Simulation summary

RbSrVS4 (space group P21/m) by r2SCAN+rVV10 => K0 21 GPa
NaSc(BH4)4 (space group Cmcm, orthorhombic) by GW (G0W0 from r2SCAN) => calculated minimum direct energy gap 8.59 eV, Z factor at the valence band edge 0.81, renormalisation factor Z at the conduction-band minimum 0.80
Ba2Pt6SnAs (space group C2/m) by r2SCAN meta-GGA => EFG tensor eigenvalue Vzz for Ba 3.74 ×10²¹ V/m², EFG asymmetry parameter η at the Ba site 0.84, magnitude of the Ba quadrupole coupling constant 21.3 MHz, highest ν_NQR(Ba) 11.9 MHz, EFG tensor eigenvalue Vzz for Sn -14.3 ×10²¹ V/m², EFG asymmetry parameter η at the Sn site 0.22
KPuVO5 (space group C2/c, monoclinic) by r2SCAN+U => V–O nearest-neighbor distance 1.71 Å, Pu–O nearest-neighbor distance 2.09 Å, K–O nearest-neighbor distance 2.61 Å
Rb5CuCl6 (space group C2/m, monoclinic) by r2SCAN+rVV10 => electron effective mass for density of states calculations 0.48 m_e, electron effective density of states (Nc) at 300 K 8.4e+18 per cm³, splitting between the lowest and second-lowest conduction bands 2.19 eV, m*_DOS,h 25 m_e, NV (300 K) 3.2e+21 per cm³, energy separation between the two highest valence bands 0.20 eV
C9H11ClN4 (space group P-1, triclinic) by r2SCAN+rVV10 => hole mass 9° off [1−11] 9.0 m_e, hole mass 23° off the (010) normal 10 m_e
MnPS3 (space group P21/c, monoclinic) by r2SCAN meta-GGA => largest sphere-integrated spin magnetic moment 4.31 Bohr magnetons, E(best non-AM order) − E(best AM order) -9.5 meV per magnetic atom; vs experiment: MnPS3 (C2/m): ordered moment = 4.43 μB (for Mn, by neutron diffraction)
Ti3Sb (space group Pmmn) by r2SCAN meta-GGA => atomic volume 17.8 Å³/atom; vs experiment: Ti3Sb (Pm-3n): volume = 17.76 Å³/atom (diffraction)
Ag3CdCl6 (space group P21/c, monoclinic) by r2SCAN meta-GGA => saturation magnetic polarisation Js 0.045 T, degree of spin polarisation at the Fermi energy -41 %
Ba2MgMo4O10(SeO3)4 (space group P1, triclinic) by HSE06 hybrid DFT => largest unsigned sphere-projected magnetic moment among molybdenum sites 0.42 Bohr magnetons, largest unsigned sphere-projected magnetic moment among oxygen sites 0.12 Bohr magnetons
Am6MoO12 (space group R-3, rhombohedral) by r2SCAN meta-GGA => n(Am 6d) per atom summed over filled states 1.1, normalized first moment of the occupied Am 6d projected density of states about EF -4.88 eV, n(Am 5f) per atom summed over filled states 6.2, normalized first moment of the occupied Am 5f projected density of states about EF -1.03 eV, n(Mo 4d) per atom summed over filled states 3.4, normalized first moment of the occupied Mo 4d projected density of states about EF -6.06 eV
MnTeS2 (space group P2/m, monoclinic) by r2SCAN+rVV10 => elastic stiffness C11 99.9 GPa, elastic stiffness C12 13.5 GPa, elastic stiffness C13 16.0 GPa, elastic stiffness C22 87.6 GPa, elastic stiffness C23 5.6 GPa, elastic stiffness C33 23.7 GPa